AlSb [F-43m], (110) surface, 8.7 Å film by PBEsol => electron affinity 4.2 eV [expt.: electron affinity 3.6 eV (single crystal, (110) face, 300 K)]
zinc-blende ZnSe [F-43m], (110) surface, 6.0 Å film by LDA => electron affinity 4.1 eV [expt.: electron affinity 4.12 eV ((110) face, photoemission ionisation energy minus band gap)]